Simulation summary

Compound, Space group, Functional, Atomic volume [Å³/atom], experiment
alpha-Bi2O2(SeO3), -, HSE, 16.5, "volume 15.91 Å³/atom (293 K, diffraction)"
BaCuGeF, P4/nmm, GGA-PBEsol, 20.3, -